{"formula": "β-Zn2V2O7", "sg": "C2/m", "case": "(110) surface, ending in O over O and Zn, from the bulk band edges", "xc": "DFT (r2SCAN)", "electron affinity [eV]": 5.12}
{"formula": "C6H6Cl2KNO3S", "sg": "P21/c", "lab value": "volume = 13.06 Å³/atom (293 K, diffraction)", "xc": "r2SCAN+rVV10", "atomic volume [Å3/atom]": 12.3}
{"formula": "Ga1 La1 O5 Ti1", "sg": "#15", "case": "(100) surface plane, outermost layer O, subsurface O and LaGaTiO, from the bulk band edges", "xc": "hybrid DFT (HSE06)", "ionization potential [eV]": 7.27}
{"formula": "monoclinic hafnium oxide", "sg": "#14", "case": "substitutional Ca on the Hf site next to substitutional Ta on the Hf site", "xc": "DFT (r2SCAN)", "pairing energy for Ca_Hf[-2] + Ta_Hf[+1] -> (Ca_Hf–Ta_Hf)[-1] (energy released on pairing) [eV]": 0.59, "pairing energy for Ca_Hf[-2] + Ta_Hf[0] -> (Ca_Hf–Ta_Hf)[-2] (energy released on pairing) [eV]": 0.17, "pairing energy for Ca_Hf[-2] + Ta_Hf[-1] -> (Ca_Hf–Ta_Hf)[-3] (energy released on pairing) [eV]": -0.27}
{"formula": "Ge1 Sn3", "sg": "#115", "case": "dilute Zr solute", "xc": "DFT (r2SCAN)", "remark": "it replaces Sn; with a chemical potential of 0.0 eV for the replaced atom", "solution energy E_sol (elemental solute reference) [eV]": 1.05}
{"formula": "Mg3BiSb", "sg": "P3m1", "case": "(10-11) surface, ending in Mg over Bi, from the bulk band edges", "xc": "r2SCAN+rVV10", "electron affinity [eV]": 3.25}
{"formula": "Cd1 Mg1 Te2", "sg": "#26", "case": "Te vacancy, Wyckoff 2a (0, 0.16, 0.63), at the chemical potential limit that most favors the defect", "xc": "r2SCAN+rVV10 with HSE06 band edges", "remark": "further charges may be stable", "defect formation energy at mid-gap [eV]": 2.14}
{"formula": "Bi4 Cu3 La3", "sg": "#220", "case": "antisite Cu on the La sublattice, at the allowed chemical potentials that minimize its formation energy", "xc": "r2SCAN+rVV10 with HSE06 band edges", "remark": "further charges may be stable", "defect formation energy at mid-gap [eV]": 2.24}
{"formula": "Cu1 In3 P2 Te2", "sg": "#115", "case": "In vacancy, 1d (0, 0, 0.5), growth limit minimizing the defect's ΔH_f", "xc": "r2SCAN+rVV10 with HSE06 band edges", "remark": "further charges may be stable", "defect formation energy at mid-gap [eV]": 2.90}
{"formula": "B10 H4 K4 O19", "sg": "#15", "case": "K vacancy, 8f site, fractional coordinates 0.22, 0.39, 0.35", "xc": "r2SCAN with HSE06 band edges", "remark": "further charges may be stable", "ZPL of the conduction-band-to-defect transition (initial charge state 0) [eV]": 4.69, "lattice reorganization energy λ (e⁻ capture, initial q = 0) [eV]": 2.40, "mean energy of the phonons coupled to electron capture by a center of charge 0 [meV]": 123, "lower bound on the Huang–Rhys factor S for electron capture in charge state 0": 19.5, "configuration-coordinate crossing-point barrier for electron capture by the 0 charge state [eV]": 0.55, "free-to-bound emission peak (radiative electron capture, initial q = 0) [eV]": 2.29}
{"formula": "orthorhombic nickel monosilicide", "sg": "#62", "case": "dilute Al solute", "xc": "DFT (r2SCAN)", "remark": "it replaces Si; with a chemical potential of -0.31 eV for the replaced atom", "solution energy E_sol (elemental solute reference) [eV]": -0.48}
{"formula": "Ca2Fe(PO4)2·4H2O", "sg": "#2", "case": "(001) surface plane, outermost layer O, subsurface OH", "xc": "r2SCAN+U", "surface energy σ [J m⁻²]": 0.51}